First-principles data

Ge6SSe2Te3 (#12) by DFT (r2SCAN) => volume per atom 23.9 Å^3/atom
Hg4SSe2Te (I-42m) by TM => volume per atom 29.7 Å^3/atom
Hf4SnS10 (#12) by rev-vdW-DF2 => CBM effective mass 0.52 m_0
MgCu2SiSSe3 (#8), (001) in-plane biaxial strain of -1.6% by MS2 => hole effective mass (harmonic mean over directions) 0.539 m_0
Mg3Cd2HgTe6 (Cm), +1.5% uniaxial strain along [100] by DFT (PBEsol) => CBM effective mass 0.10 m_0
CaInAlSe4 (#82), (100) in-plane biaxial strain of +1% by OFR2 (remark: doubtful) => hole effective mass (harmonic mean over directions) 1.190 m_0
HfV3S5Te3 (P3m1) by r²SCAN+D3(BJ) => electronic density of states near the Fermi level (within about 0.4 eV) 0.413 states/eV per atom, spin polarization P close to the Fermi level 24.75 %, maximum atom-resolved spin moment 1.254 Bohr magnetons
Ag7Cu (#123), (110) in-plane biaxial strain of -2% by DFT (r2SCAN) => lattice parameter a 2.922 Å, cell parameter along the c axis 15.31 Å, density ρ 10.41 g/cc, mean nearest-neighbor separation 2.755 Å, min. Cu–1NN distance 2.622 Å, maximum first-shell Cu–neighbour separation r_max 2.922 Å
NaSnBi (#186) by PBEsol+SOC (remark: doubtful: it includes the strain energy of another functional's geometry) => ΔE_f -0.15 eV atom⁻¹
BaLaFeSnO6 (#7) by DFT (PBEsol) (remark: not the ground state) => magnetization M 0.50 μ_B/atom
Mo4NbN4 (#87) by DFT (PBEsol) => calculated E_g 0.00 eV
MnCo4In3 (R-3m), +1.5% biaxial strain in the (0001) plane, other dimensions held by DFT (r2SCAN) (remark: doubtful) => strain energy E_s 6.332 meV atom⁻¹, average in-plane stress (tensile positive) 4.152 GPa
inverse Heusler Mn2CoSi by PBEsol+SOC (remark: doubtful) => calculated E_g 0.00 eV
indium monosulfide (#58), [100] axis strained uniaxially by +1.5% by DFT (r2SCAN) => calculated E_g 1.88 eV; vs measured: unstrained InS (Pnnm): band gap = 1.9 eV (single crystal, 300 K, optical measurements)
Sn3P4 (#215), (111) in-plane biaxial strain of +1.6% by vdW-DF3-opt2 => hole effective mass (harmonic mean over directions) 0.421 m_0, strain energy E_s 3.913 meV atom⁻¹, average in-plane stress (tensile positive) 1.570 GPa
V4CoNi3Si4 (Pmm2), at 2 GPa by hybrid DFT (HSE06) => electronic density of states near the Fermi level (within about 0.4 eV) 0.303 states/eV per atom